{"compound": "Ag2TaV2S6", "space_group": "P-1, no. 2", "method": "r²SCAN", "volume [Å³/atom]": 19.9}
{"compound": "LiSrSmS3", "space_group": "C2/m, no. 12", "method": "r²SCAN", "volume [Å³/atom]": 23.4}
{"compound": "Na2AmSe3", "space_group": "C2/m", "method": "r2SCAN+rVV10", "volume [Å³/atom]": 25.6}
{"compound": "Hf3Pd4P4", "space_group": "Pm, no. 6", "method": "r²SCAN", "volume [Å³/atom]": 16.6}
{"compound": "LiMn2(PO4)2", "space_group": "P21, no. 4", "method": "r2SCAN+U", "volume [Å³/atom]": 11.2}
{"compound": "NbRhPt2", "space_group": "P4/mmm, no. 123", "method": "r²SCAN", "volume [Å³/atom]": 15.2}
{"compound": "Ba2CuAu6Ga", "space_group": "R-3m", "method": "r²SCAN", "volume [Å³/atom]": 24.1}
{"compound": "Cs2NaNiBr6", "space_group": "P-3m1, no. 164", "method": "r2SCAN+U+rVV10", "volume [Å³/atom]": 31.4}
{"compound": "Mg3Rh3Ga", "space_group": "Cmmm, no. 65", "method": "r²SCAN", "volume [Å³/atom]": 16.2}
{"compound": "Ta4Nb5", "space_group": "P-3m1, no. 164", "method": "r²SCAN", "volume [Å³/atom]": 18.0}
{"compound": "HgH2SeBr2", "space_group": "Cmc21, no. 36", "method": "r2SCAN+rVV10", "volume [Å³/atom]": 22.3}
{"compound": "Na3Li3HgCl8", "space_group": "R-3m, no. 166", "method": "r²SCAN", "volume [Å³/atom]": 21.0}
{"compound": "KNa4SnSb3", "space_group": "P21/c", "method": "r2SCAN+rVV10", "volume [Å³/atom]": 30.6}
{"compound": "LuNiGa4", "space_group": "Cmcm", "method": "r²SCAN", "volume [Å³/atom]": 16.3}
{"compound": "Sr2PdCuIn4", "space_group": "Amm2, no. 38", "method": "r²SCAN", "volume [Å³/atom]": 24.7}
{"compound": "Y3ScRh", "space_group": "C2/m", "method": "r²SCAN", "volume [Å³/atom]": 28.3}
{"compound": "Mg3Ni4Al", "space_group": "P4/mmm", "method": "r²SCAN", "volume [Å³/atom]": 13.2}
{"compound": "Ca2WN3", "space_group": "P-1, no. 2", "method": "r²SCAN", "volume [Å³/atom]": 15.3}
{"compound": "YNi2Ga2", "space_group": "P4/nmm, no. 129", "method": "r²SCAN", "volume [Å³/atom]": 16.0}
{"compound": "Cs2Ac2PuO6", "space_group": "C2/m, no. 12", "method": "r2SCAN+U", "volume [Å³/atom]": 23.5}
{"compound": "CrMnAs2", "space_group": "Pmma", "method": "r²SCAN", "volume [Å³/atom]": 17.3}
{"compound": "C7H8ClNO", "space_group": "P21/c, no. 14", "method": "r2SCAN+rVV10", "volume [Å³/atom]": 9.9}
{"compound": "BaRhZn", "space_group": "P-6m2, no. 187", "method": "r²SCAN", "volume [Å³/atom]": 25.3}
{"compound": "Sr4GaSn3", "space_group": "Pmm2, no. 25", "method": "r²SCAN", "volume [Å³/atom]": 34.0}
{"compound": "Mg16Al13", "space_group": "R3m, no. 160", "method": "r²SCAN", "volume [Å³/atom]": 19.6}
{"compound": "Na3BaEu2BiSb2", "space_group": "Amm2, no. 38", "method": "r2SCAN+rVV10", "volume [Å³/atom]": 32.1}
{"compound": "C6H14N8O10S", "space_group": "C2/c, no. 15", "method": "r2SCAN+rVV10", "volume [Å³/atom]": 8.7, "experimental value": "volume = 9.13 Å³/atom (150 K, diffraction)"}
{"compound": "YIn3S6", "space_group": "P21/m", "method": "r²SCAN", "volume [Å³/atom]": 21.8}
{"compound": "Sr3YCo2O8", "space_group": "Pm", "method": "r2SCAN+U", "volume [Å³/atom]": 12.5}
{"compound": "Sr2PtTeO6", "space_group": "C2/m, no. 12", "method": "r²SCAN", "volume [Å³/atom]": 13.9}
{"compound": "C6H5F3N2OS", "space_group": "Pnma, no. 62", "method": "r2SCAN+rVV10", "volume [Å³/atom]": 10.6, "experimental value": "volume = 11.46 Å³/atom (diffraction)"}
{"compound": "C20H10Br2O5", "space_group": "Cc", "method": "r2SCAN+rVV10", "volume [Å³/atom]": 11.2}